Simulation summary

Calculations on Cu6SeS5 (space group P3m1, #156) (external pressure of 1.5 GPa) with revPBE+D3(BJ)+SOC yield a D(E) averaged from about 0.4 eV below to about 0.4 eV above EF of 0.330 states/eV per atom.
With LDA, we obtain for the Mn-Fe-Ni compound Mn3FeNi12 (space group P4/mmm, #123) a D(E) averaged from about 0.4 eV below to about 0.4 eV above EF of 1.051 states/eV per atom, a near-EF spin polarization of 11.47 % and a maximum site-projected spin moment of 2.810 μ_B.
With LDA, we obtain for inverse trirutile Fe2TeO6 (spin polarization neglected) a D(E) averaged from about 0.4 eV below to about 0.4 eV above EF of 0.705 states/eV per atom.
Calculations on CuMnSb (space group I-4m2) (+1.5% biaxial strain in the (110) plane) with PBEsol yield a D(E) averaged from about 0.4 eV below to about 0.4 eV above EF of 0.402 states/eV per atom, a maximum site-projected spin moment of 3.754 μ_B, a ΔE vs. the undeformed cell of 1.892 meV atom⁻¹ and a direction-averaged in-plane stress σip (positive for tension) of 1.373 GPa. Experimentally, unstrained CuMnSb (cubic half-Heusler, F-43m) has an ordered moment of 3.95 μB (for Mn).
Calculations on the titanium vanadium silicide Ti3V2Si3 (space group P63/mcm, #193) (+3% isotropic strain within the (10-10) plane) with PBEsol yield a D(E) averaged from about 0.4 eV below to about 0.4 eV above EF of 0.722 states/eV per atom.
With PBE, we obtain for the tantalum molybdenum nitride TaMo5N6 (space group C2/m, #12) a D(E) averaged from about 0.4 eV below to about 0.4 eV above EF of 0.449 states/eV per atom.
With rSCAN, we obtain for Cu2V3S6Te (space group P-62m) a D(E) averaged from about 0.4 eV below to about 0.4 eV above EF of 0.469 states/eV per atom.
With PBEsol, we obtain for the Pt-Ga compound Pt3Ga7 (space group Im-3m, #229) (remark: doubtful) a D(E) averaged from about 0.4 eV below to about 0.4 eV above EF of 0.281 states/eV per atom.
Calculations on Li4GaBSb2 (space group R-3m, #166) (external pressure of 6 GPa) with PBE yield a D(E) averaged from about 0.4 eV below to about 0.4 eV above EF of 0.235 states/eV per atom.
With vdW-DF-cx, we obtain for WIrO4 (space group Pmmm) (+0.5% uniaxial strain along [100]) a D(E) averaged from about 0.4 eV below to about 0.4 eV above EF of 0.476 states/eV per atom.
With r2SCAN, we obtain for the Ti-W-Co compound TiW3Co8 (space group P-4m2, #115) (same cell size and shape as TiNb3Co8) a D(E) averaged from about 0.4 eV below to about 0.4 eV above EF of 1.097 states/eV per atom, a near-EF spin polarization of -21.26 % and a maximum site-projected spin moment of 1.670 μ_B.
Calculations on the Mn-Fe-Ni compound MnFeNi6 (space group P4/mmm, #123) (external pressure of 5 GPa) with PBEsol yield a D(E) averaged from about 0.4 eV below to about 0.4 eV above EF of 0.901 states/eV per atom, a near-EF spin polarization of -17.13 % and a maximum site-projected spin moment of 3.113 μ_B.